Computed values

With DFT-r2SCAN, we obtain for ordered Hf₀.₅Zr₀.₅SiO₄ (I4̄m2, No. 119) an electron effective mass m* of 2.17 m₀. With rVV10, we obtain for Br4 Sn1 Sr1 (P4/nmm, No. 129) a density ρ of 4.577 g/cm3, an average nearest-neighbour interatomic distance of 2.984 Å, a lattice parameter a of 5.665 Å, a c of 11.89 Å and an average nearest-neighbor distance at the 13-coordinate Sr site of 3.683 Å. With MEAM (force field), we obtain for L10 FePt (P4/mmm, No. 123) (-0.5% biaxial strain in the (001) plane) a volume of 13.3 Å3/atom. Experimentally, unstrained FePt (P4/mmm) has a volume of 13.80 Å³/atom (diffraction). With DFT (LDA), we obtain for C6 Si5 Zr1 (P3m1, No. 156) an electron effective mass m* of 0.83 m₀. With MACE-MPA-0 (machine-learned potential), we obtain for GaInAsSb (Pmm2) a heat of formation of -0.19 eV/atom. Calculations on Co3 Rh1 (Cmmm, No. 65) with MACE-MPA-0 (machine-learned potential) yield a minimum optical phonon frequency ω_min at the Γ point (imaginary modes negative) of 105.7 cm^-1. With MACE-MPA-0 (machine-learned potential), we obtain for I1 Ni2 P1 (R3̄m, No. 166) (remark: doubtful: it relaxed to a cell whose proportions differ from the given one's by over 8%) a heat of formation of -0.11 eV/atom. Calculations on Ge1 Pb3 S4 (P4/mmm, No. 123) with DFT-r2SCAN yield an orientationally averaged effective hole mass (harmonic average) of 0.133 m₀. Calculations on Sn2HfTiO6 (Amm2) with MACE-MPA-0 (machine-learned potential) yield a heat of formation of -2.56 eV/atom. With DFT-PBEsol, we obtain for Sr3Ti2SnO9 (P4/mmm) (remark: doubtful: it includes the strain energy of another functional's geometry) a heat of formation of -3.10 eV/atom. With DFT-PBEsol, we obtain for Al1 La1 O6 Sn1 Ti1 (F4̄3m, No. 216) (-1% uniaxial strain along [111]) (remark: doubtful: the cell's symmetry or starting geometry may have kept it from a lower structure) a calculated minimum direct band gap of 2.148 eV. With DFT-PBEsol, we obtain for Pb2AlTaO6 (P4/mmm) (remark: without LO-TO splitting) a highest phonon wavenumber at q = 0 (without LO–TO splitting) of 736 cm^-1.